Simulation summary

1. indium monoantimonide (InSb) (P3m1): DFT-PBEsol a-axis lattice constant 4.600 Å, c lattice constant 7.576 Å
2. YNi3Rh2 (P6/mmm): rSCAN electronic DOS in a window of about ±0.4 eV centered on the Fermi energy 1.127 states/eV per atom, spin polarisation near the Fermi level -36.58 %, largest on-site spin moment 0.564 Bohr magnetons
3. Ge$_2$SSe (Pmc2$_1$), 2D sheet, number of layers: 1: rev-vdW-DF2 E$_{vac}$ − E$_{VBM}$ 4.81 eV [observed: Ge2SSe (alloy, Pnma): ionisation energy 5.6 eV (XPS)]
4. CaCd$_2$P$_2$ (P-3m1), (11-20) face, 8.6-Å-thick slab: DFT-r2SCAN E$_{vac}$ − E$_{VBM}$ 4.48 eV
5. iridium (Ir), slab model of the (111) surface, slab thickness of about 11 Å: DFT-PBEsol electronic DOS in a window of about ±0.2 eV centered on the Fermi energy 1.137 states/eV per atom
6. VTaC$_2$ (R-3m), (10-10) face, 3.5-Å-thick slab: DFT (LDA) surface energy 3.24 J m⁻²
7. PdNiIn$_3$ (P3m1), (11-20) face, 8.9-Å-thick slab: DFT-PBEsol vacuum work function 4.42 eV
8. LaRu$_2$As$_2$ (I4/mmm): PET-OMAD-S (machine-learned potential) cell volume per atom 18.3 Å³/atom
9. Mg2ZnSi3N6 (Cm): PBE+D3(BJ) (remark: doubtful) orientationally averaged effective hole mass (harmonic average) 0.799 m_e
10. tetragonal scheelite bismuth vanadium tetraoxide, (001) face, 5.8-Å-thick slab: DFT-PBEsol mean NN distance 1.813 Å, geometric slab thickness excluding atomic radii 4.571 Å, minimum nearest-neighbour distance 1.660 Å
11. NaInF$_4$ (R-3m): HSE06@PBE calculated lowest direct bandgap 6.337 eV
12. YSc$_5$N$_6$ (C2/m): DFT (LDA) (remark: doubtful: it includes the strain energy of another functional's geometry) E$_f$ -2.31 eV/atom
13. Ta$_5$NbN$_6$ (Pm), neutral nitrogen vacancy defect (Vac$_\text{N}$) (site 1 of 6), pure-element reservoirs, 24-atom supercell: PET-OMat-S (machine-learned potential) formation energy 2.78 eV
14. TiVO4 (P-421m), (100) surface, 9.1 Å film: WC magnetic moment per atom 0.17 μ_B/atom
15. orthorhombic perovskite calcium titanium trioxide, (001) face, 10.7-Å-thick slab: DFT-r2SCAN E$_{vac}$ − E$_{VBM}$ 6.44 eV
16. Mg6ZnS7 (R-3m), Al substituting for Mg (site 2 of 3), 16.7% Al: DFT-r2SCAN calculated E$_{LUMO}$ − E$_{HOMO}$ 0.000 eV